Simulation summary

crystal & symmetry & functional & result & measured \\
\hline
tetragonal scheelite BiVO4 & I41/a & GW (G₀W₀@r²SCAN) & calculated E$_{gap}$ 3.45 eV & - \\
aluminum (Al) & R$\bar{3}$m, #166 & LDA & V/N 22.7 Å^3/atom & Al (Fm-3m): volume = 16.60 Å³/atom (diffraction) \\
La$_{3}$Y$_{3}$MgIn$_{2}$Al$_{3}$ & Imm2, #44 & r²SCAN & DOS near E$_{F}$ (about ±0.4 eV) 0.515 states/eV per atom; highest phonon frequency at q = 0 for the cell used in the calculation 224.5 cm⁻¹; LaYInAl–LaYMgAl mixing energy (F$\bar{4}$3m endmembers as reference) -5.397 meV/atom & - \\
HfZr$_{2}$Rh$_{6}$Ga$_{3}$ & Immm, #71 & r²SCAN+D3(BJ)+SOC & V/N 15.2 Å^3/atom & - \\